Computed values

According to DFT-r2SCAN, Ba2HfTaO6 (No. 225) has a room-temperature resistivity of 17 μΩ cm.
According to LAK, TaCr2 (No. 227) (uniaxial strain ∥ [111]: -1%) has a volume per atom of 14 Å3/atom. In experiments on unstrained TaCr2 (P63/mmc), the volume is 14.11 Å³/atom (diffraction).
At the PET-OMAD-S (machine-learned potential) level, 2H-copper gallium oxide (No. 194) (remark: without LO-TO splitting) shows a highest phonon wavenumber at q = 0 (without LO–TO splitting) of 745 cm^-1. When CuGaO2 (rhombohedral delafossite, R-3m) is measured, the highest zone-centre phonon is 729 cm⁻¹ (Raman spectroscopy).
At the DFT-PBEsol level, FrRuF6 (No. 148) shows a VRH shear modulus G of 5.07 GPa, an E_Hill of 12.66 GPa, a C11 of 16.66 GPa, a C12 of 2.98 GPa, a C13 of 3.13 GPa and a C33 of 24.47 GPa.
At the r2SCAN+D3(BJ) level, Hf2ZrSe2Te4 (No. 156) shows a volume per atom of 29 Å3/atom.
According to DFT-PBEsol, Ga2ScAsS3 (Cm) (remark: doubtful) has a relative permittivity εr (electronic contribution, averaged over directions) of 7.195 and a direction-averaged n(0) of 2.682.
At the PBEsol+D3 level, ZnInAsSe (No. 160) shows a volume per atom of 25 Å3/atom.
At the DFT-r2SCAN level, Ga2Al2PAs3 (Fmm2) (+0.75% biaxial strain in the (001) plane) shows a calculated lowest direct band-gap energy E_dir of 1.661 eV.
According to DFT-r2SCAN, LaCuGe (No. 187) has an enthalpy of formation of -0.7 eV/atom.
At the DFT-PBEsol level, SrZnSn3 (I4mm) shows an enthalpy of formation of -0.3 eV/atom.
According to DFT-PBEsol, LuMo5 (No. 123) (uniaxial strain ∥ [100]: -0.5%) has a volume per atom of 17 Å3/atom.
According to DFT-PBEsol, Si7C (No. 121) (7.5 GPa) (remark: without LO-TO splitting) has a highest phonon wavenumber at q = 0 (without LO–TO splitting) of 759 cm^-1.
According to DFT-HSE06, Ag2CdVTe4 (I-42m) has a DOS near EF (about ±0.2 eV) of 0.288 states/eV per atom, a spin polarization near the Fermi level of 61.92 % and a highest spin moment of any atom of 2.009 Bohr magnetons.
According to OFR2, YNb2B6 (No. 191) has an enthalpy of formation of -0.7 eV/atom.
At the HISS level, Ag2SnSTeSe (No. 9) shows a calculated Eg of 1.2 eV.
According to HSE12s, Sc2TiN3 (Immm) (on the lattice of Sc2ZrN3) has a DOS near EF (about ±0.2 eV) of 0.217 states/eV per atom.